First-principles data

formula, symmetry, case, measured, functional, remark, computed band gap [eV]
ordered MoS0.5Se1.5, -, "2D sheet, in-plane εxx = εyy = -0.8%", -, GLLB-SC, -, 2.1
C2 Hf1 W1, Pmm2, -, -, DFT-PBE, -, 0.0
diamond cubic Si, Fd-3m, -, "band gap = 1.1 eV (diamond structure, 0 K)", HSE03, -, 1.0
Ag1 In1 S2, I-42d, in the unit cell of AgInSe2, "unstrained Ag1 In1 S2 (tetragonal chalcopyrite, I-42d): band gap = 1.87 eV", DFT (LDA), -, 0.0
O2 Rb1 Sb1, C2/c, in the unit cell of CsSbO2, -, HSE06@PBE, -, 3.3
GaBP2, P3m1, -, -, GW (G0W0@PBE), -, 1.0
Fe1 Li2 O3, Cmc2_1, under biaxial strain of +1% in the (100) plane, -, PBEsol0, "doubtful: the step to a band edge, which was taken from another method's bands, may not hold here", 2.9
Hg1 Pd5, P3m1, under biaxial strain of +0.5% in the (11-20) plane, -, optB88-vdW, -, 0.0
C1 Cd1 O3, Pnma, in the unit cell of SrCO3, -, HSE06@PBE, -, 4.3
AlHf2VO8, I-4, -, -, hybrid DFT (HSE06), -, 3.1
zinc-blende GaAs, F-43m, -, "band gap = 1.4 eV (cubic, 298 K)", vdW-DF-C09, -, 0.2
NaNS2, Imm2, -, -, HSE06@PBE, -, 1.5
tetragonal PbTiO3, P4mm, -3.6% biaxial strain in the (110) plane, -, hybrid DFT (HSE06), -, 2.9
TaNbMo3, R3m, +2.4% uniaxial strain along [1-100], -, DFT-PBE, -, 0.0
CoAl, P63/mmc, no spin, "CoAl (Pm-3m): band gap = 0 eV (metallic, no gap)", DFT (LDA), -, 0.0
Hf1 N4 Si2, R3m, -, -, DFT (LDA), -, 2.3
Cl1 Cu1 La1 N1, R3m, -, -, DFT-PBE, -, 2.0
corundum-type Ga2O3, -, uniaxial strain ε = -1% along [0001], "unstrained Ga2O3 (α, corundum, R-3c): band gap = 5.1 eV", HSE06@PBE, -, 4.4
C1 N1 Ta1 V1, P31m, -, -, DFT-PBEsol, -, 0.0
Bi1 Fe1 O3, R3c, under biaxial strain of +1.5% in the (0001) plane, -, WC, not the ground state, 0.0
Ba2ZrSnO6, P4/mmm, +3.6% biaxial strain in the (110) plane, "unstrained BaZr0.5Sn0.5O3 (alloy, Pm-3m): band gap = 4.2 eV (UV-vis diffuse reflectance at room temperature)", GW (G0W0@PBE), -, 4.5
ScB2AlN4, P-42m, -, -, DFT-PBEsol, -, 2.0
ordered In0.5Al1.5O3, R-3, -, -, r²SCAN0, -, 6.8
La1 O9 Ta3, C2/m, -, La1 O9 Ta3 (perovskite): band gap = 3.87 eV, PBE0@PBE, -, 4.8